* Ge4SiSn3 (P3m1, no. 156), (0001) biaxial strain, ε = +1.5%: PBE ε_zz (z normal to the (0001) plane) -0.579 %
* CdZnTe2 (P3m1), -1.6% biaxial strain in the (0001) plane: PBE strain energy per atom 4.081 meV/atom, average in-plane stress (tensile positive) -1.263 GPa
* alpha-quartz GeO2: PBEsol (remark: without LO-TO splitting) maximum zone-center phonon frequency (no LO-TO splitting) 902 cm^-1; vs lab value: highest zone-centre phonon = 960 cm⁻¹ (Raman)
* bcc Ag: WC (remark: doubtful) DOS near E_F (about ±0.2 eV) 0.291 states/eV per atom
* CaHf2Pb2 (P4/nmm, no. 129), lattice parameters set to CaTi2Pb2 values: PBEsol DOS near E_F (about ±0.2 eV) 0.894 states/eV per atom
* Ag2O10V3Y2 (I4/mmm, no. 139): PBE+U formation energy per atom -2.45 eV per atom
* In2N5Sc3 (R-3m, no. 166), (0001) biaxial strain, ε = -1.6%: PBEsol (remark: doubtful: the differences between the cells may be largely numerical noise or rounding) electron band mass 0.34 m₀
* Ca2Cl2Cu3O4 (I4/mmm, no. 139): PBEsol (remark: doubtful: it includes the strain energy of another functional's geometry) formation energy per atom -1.53 eV per atom
* BiNa2O6Ta (P4/mmm, no. 123), uniaxially strained by -2% along [100]: PBE strain energy per atom 5.884 meV/atom, uniaxial stress (tension positive) -7.007 GPa
* STeZn2 (R3m, no. 160): MACE-MPA-0 (machine-learned potential) c44 18.40 GPa, Voigt-Reuss-Hill Poisson ratio ν_VRH 0.311, longitudinal wave velocity of the polycrystalline aggregate 3.967 km s⁻¹, v_t (polycrystal) 2.078 km s⁻¹, θ_D from elastic constants 237.6 K
* rock-salt BiY (Fm-3m, no. 225): PBE formation energy per atom -0.93 eV per atom; vs lab value: formation enthalpy = -44 kcal/mol (NaCl type)
* MgTe2Zn (R3m, no. 160), pressure: 0.5 GPa: PBEsol unit-cell edge length a 4.387 Å, length of lattice vector c 21.74 Å, volumetric mass density 4.742 g/cc, avg. NN distance r_NN 2.661 Å, distance from magnesium to the closest atom in its first coordination shell 2.732 Å, maximum distance from Mg to its first-shell neighbors 2.778 Å
* F9GaMnSr2 (P2_1, no. 4): PBE+U maximum local spin moment 4.660 μ_B
* AlGa3N2Sb2 (Cm, no. 8): PBEsol d_avg (Al site to first-shell neighbours) 1.926 Å
* BeSTeZn (Cm, no. 8), (001) biaxial strain, ε = +1.6%: r2SCAN unit-cell edge length a 12.90 Å, lattice parameter b 3.965 Å, length of lattice vector c 6.758 Å, volumetric mass density 4.579 g/cc, avg. NN distance r_NN 2.284 Å, distance from sulfur to the closest atom in its first coordination shell 2.142 Å
* AgCuS (Pnma), +1.5% uniaxial strain along [010]: PBE calculated bandgap energy 0.66 eV; vs lab value: unstrained AgCuS (room-temperature orthorhombic (beta), Cmc21): band gap = 0.9 eV (optical diffuse reflectance)